hexagonal dimanganese phosphide
functional: DFT-r2SCAN
maximum atomic magnetic moment μ_max: 3.47 μB
Js: 1.29 T
modulus of the electron spin polarization P(EF): 33 %
energy gain of the FM state over the most stable alternative spin configuration: -26 meV per magnetic atom
measured: ordered moment 1.68 μB (hexagonal, for Mn, 4.2 K, Mn II site)

NpPd₂Si₂ (I4/mmm)
functional: DFT-r2SCAN
maximum atomic magnetic moment μ_max: 3.72 μB
Js: 0.00 T
modulus of the electron spin polarization P(EF): 0.0 %
energy gain of the FM state over the most stable alternative spin configuration: -28 meV per magnetic atom

Cs5GdO4 (P21/m)
functional: DFT-r2SCAN
remark: the magnetic order is undecided
maximum atomic magnetic moment μ_max: 6.80 μB
Js: 0.28 T
energy gain of the FM state over the most stable alternative spin configuration: 0.0 meV per magnetic atom

LiRuGe (R3̄m)
functional: DFT-r2SCAN
remark: the magnetic order is undecided
maximum atomic magnetic moment μ_max: 0.20 μB
Js: 0.00 T
modulus of the electron spin polarization P(EF): 0.0 %
energy gain of the FM state over the most stable alternative spin configuration: -1.7 meV per magnetic atom

SrLaSb (I4/mmm)
functional: DFT-r2SCAN
remark: the magnetic order is undecided
maximum atomic magnetic moment μ_max: 0.30 μB
Js: 0.06 T
modulus of the electron spin polarization P(EF): 20 %
energy gain of the FM state over the most stable alternative spin configuration: 0.0 meV per magnetic atom

RbNi2Se2 (I4/mmm)
functional: DFT-PBE
maximum atomic magnetic moment μ_max: 0.55 μB
Js: 0.00 T
modulus of the electron spin polarization P(EF): 0.0 %
energy gain of the FM state over the most stable alternative spin configuration: -10 meV per magnetic atom

uranium dialuminide (P6₃/mmc)
functional: DFT-r2SCAN
maximum atomic magnetic moment μ_max: 1.91 μB
Js: 0.00 T
modulus of the electron spin polarization P(EF): 0.0 %
energy gain of the FM state over the most stable alternative spin configuration: -47.7 meV per magnetic atom

CuZrTe₂ (P3m1)
functional: r²SCAN+rVV10
maximum atomic magnetic moment μ_max: 0.45 μB
Js: 0.08 T
modulus of the electron spin polarization P(EF): 18 %
energy gain of the FM state over the most stable alternative spin configuration: 3 meV per magnetic atom

NiPt₂Zn (P4/mmm)
functional: DFT-PBE
maximum atomic magnetic moment μ_max: 0.62 μB
Js: 0.19 T
modulus of the electron spin polarization P(EF): 7 %
energy gain of the FM state over the most stable alternative spin configuration: 12 meV per magnetic atom

Ce₂CoGe (Pmmn)
functional: DFT-r2SCAN
remark: the magnetic order is undecided
maximum atomic magnetic moment μ_max: 1.03 μB
Js: 0.16 T
modulus of the electron spin polarization P(EF): 32 %
energy gain of the FM state over the most stable alternative spin configuration: 2 meV per magnetic atom

iron disilicide (Cmcm)
functional: DFT-r2SCAN
maximum atomic magnetic moment μ_max: 0.86 μB
Js: 0.00 T
modulus of the electron spin polarization P(EF): 0.0 %
energy gain of the FM state over the most stable alternative spin configuration: -19 meV per magnetic atom

U2W3Si4 (P21/c)
functional: DFT-r2SCAN
maximum atomic magnetic moment μ_max: 1.92 μB
Js: 0.34 T
modulus of the electron spin polarization P(EF): 28 %
energy gain of the FM state over the most stable alternative spin configuration: 8 meV per magnetic atom

BaYSb (I4/mmm)
functional: r²SCAN+rVV10
maximum atomic magnetic moment μ_max: 0.38 μB
Js: 0.11 T
modulus of the electron spin polarization P(EF): 50 %
energy gain of the FM state over the most stable alternative spin configuration: 12 meV per magnetic atom

CsCl-type neptunium arsenide
functional: DFT-r2SCAN
maximum atomic magnetic moment μ_max: 3.76 μB
Js: 1.01 T
modulus of the electron spin polarization P(EF): 96 %
energy gain of the FM state over the most stable alternative spin configuration: 122 meV per magnetic atom
measured: NpAs (Fm-3m): ordered moment 2.5 μB (for Np)

MnCu₅Be₂ (P4/mmm)
functional: DFT-r2SCAN
maximum atomic magnetic moment μ_max: 3.94 μB
Js: 0.00 T
modulus of the electron spin polarization P(EF): 0.0 %
energy gain of the FM state over the most stable alternative spin configuration: -60 meV per magnetic atom

Y₂CoGe₂ (C2/m)
functional: DFT-r2SCAN
maximum atomic magnetic moment μ_max: 1.21 μB
Js: 0.06 T
modulus of the electron spin polarization P(EF): 59 %
energy gain of the FM state over the most stable alternative spin configuration: 5 meV per magnetic atom